Q: What does vdW-DF-cx give for As8SeS5Te6 in Pm?
A: The hole effective mass m_h* harmonically averaged over directions is 0.393 m_0.

Task: estimate the DFT (r2SCAN) result for orthorhombic CaSiOSe2 in P212121 (remark: doubtful).
Answer: hole effective mass m_h* harmonically averaged over directions 1.259 m_0

Q: What does MACE-MPA-0 (machine-learned potential) give for rhombohedral CrGaF6 in R-3?
A: The bulk modulus is 37 GPa.

Q: What does DFT (r2SCAN) give for tetragonal Sc4BSb2 in I4/mmm (under biaxial strain of -2% in the (100) plane)?
A: The volume is 21.3 Å3/atom.

Task: estimate the DFT-PBEsol result for cubic Cr3Ge in Fm-3m (under biaxial strain of -1% in the (111) plane).
Answer: m_L (most magnetic element) 0.003 Bohr magnetons, strain energy 2.792 meV per atom and average in-plane stress (tensile positive) -3.498 GPa

Q: What does PET-MAD-S 1.6 (machine-learned potential) give for CaPdInGe in R3m?
A: The VRH shear modulus G is 17.24 GPa, the Young's modulus (Voigt–Reuss–Hill average) is 47.01 GPa, the second-order elastic constant C11 is 103.5 GPa, the second-order elastic constant C12 is 76.07 GPa, the second-order elastic constant C13 is 35.86 GPa and the second-order elastic constant C33 is 60.12 GPa.

Task: estimate the AM05 result for rhombohedral PdCuO2 in R-3m.
Answer: electronic DOS in a window of about ±0.2 eV centered on the Fermi energy 0.775 states/eV per atom and average v_F 3.079 10⁵ m/s

Task: estimate the hybrid DFT (HSE06) result for tetragonal Hf2IrRhPd2Ga2 in P-4m2.
Answer: calculated band gap 0.00 eV

Q: What does hybrid DFT (HSE06) give for rhombohedral ordered Si0.2Ge0.8 in R-3m (under biaxial strain of +2% in the (11-20) plane)?
A: The cell parameter along the c axis is 49.69 Å, the crystallographic density D_x is 4.609 g/cm³, the mean nearest-neighbour (NN) spacing is 2.446 Å, the minimum first-shell coordination distance d_min of Si is 2.419 Å and the maximum distance from Si to its first-shell neighbors is 2.452 Å.

Task: estimate the SG4 result for Hg2Ge2PAs3 in C2.
Answer: formation energy per atom 0.06 eV/atom

Q: What does hybrid DFT (HSE06) give for rhombohedral Sr3Sb2O8 in R-3m (+2% equibiaxial strain in (0001), other strain components zero)?
A: The calculated lowest direct band-gap energy E_dir is 4.364 eV.

Task: estimate the DFT (r2SCAN) result for Ti2Ni4AlGa in P4/mmm (remark: doubtful: the k-mesh, or the interpolation on it, may be too coarse).
Answer: cell length a 4.066 Å and cell parameter along the c axis 6.109 Å

Q: What does hybrid DFT (HSE06) give for monoclinic MgCdHg4S6 in Cm (uniaxially strained by +1.6% along [100], zero transverse strain)?
A: The mean nearest-neighbour (NN) spacing is 2.529 Å, the minimum first-shell coordination distance d_min of S is 2.468 Å and the maximum distance from S to its first-shell neighbors is 2.589 Å.

Q: What does BEEF-vdW give for SrBr2 in R-3m?
A: The volume is 40.5 Å3/atom.
Measurements on SrBr2 (P4/n) find a volume of 32.08 Å³/atom (diffraction).

Q: What does PET-OMat-S (machine-learned potential) give for tetragonal UCoSb2 in P4/nmm (remark: not the ground state)?
A: The volume is 21.4 Å3/atom.

Task: estimate the DFT-PBEsol result for orthorhombic LiCa5Cd5Sn in Imm2.
Answer: formation energy per atom -0.38 eV/atom

Q: What does GW (G0W0@r2SCAN) give for rhombohedral ordered AlP0.75As0.25 in R3m?
A: The calculated lowest direct band-gap energy E_dir is 3.129 eV.

Task: estimate the DFT-PBEsol result for hexagonal Sr2PdGa3 in P63/mmc.
Answer: electronic DOS in a window of about ±0.4 eV centered on the Fermi energy 0.448 states/eV per atom and ΔE (vs. P-6m2 phase) -2.25 meV per atom

Q: What does WC give for rhombohedral Mg2YSbO6 in R3 (+3.6% [0001]/[1-100] shear strain)?
A: The calculated band gap is 3.53 eV.

Q: What does optPBE-vdW give for EuCu in P63/mmc?
A: The volume is 27.5 Å3/atom.

Task: estimate the vdW-DF2 result for orthorhombic ordered Hf0.5Ti0.5PdNiAl in Pmn21.
Answer: electronic DOS in a window of about ±0.4 eV centered on the Fermi energy 0.687 states/eV per atom

Task: estimate the r2SCAN+rVV10 result for monoclinic RhCuF6 in Cm (remark: doubtful).
Answer: energy difference ΔE with respect to the C2/m arrangement having 100% dissimilar-atom pairs 24.44 meV per atom

Task: estimate the DFT-PBEsol result for tetragonal MgZn2Te3 in I-4m2.
Answer: formation energy per atom -0.53 eV/atom

Q: What does DFT-PBEsol give for tetragonal KRuF2Cl2 in P4/mmm?
A: The formation energy per atom is -1.44 eV/atom.